Computed values

Crystal	Space group	Case	Functional	Remark	Result	measured
NbNO	I41md	-	PBE	-	theoretical energy gap 1.09 eV	NbNO (P21/c): optical gap = 2.1 eV (at an unstated temperature, on a film)
Ge2SiP3	Cm	nanosheet, 1 layer	HSE06@PBE	-	theoretical min. direct gap 2.518 eV	-
GeSi2O6	C222	-	PBEsol	-	unit-cell parameter a 5.172 Å; cell parameter along the b axis 9.084 Å; cell length c 5.695 Å; density 2.790 g/cc; average nearest-neighbour interatomic distance 1.640 Å; average bond length from Si to its 4 closest atoms 1.626 Å	-
VCo2Sn	Fm-3m	-	AM05	doubtful	density of states N(E) averaged over approximately EF ± 0.4 eV 0.994 states/eV per atom; electron spin polarization in an energy window around EF 36.67 %	-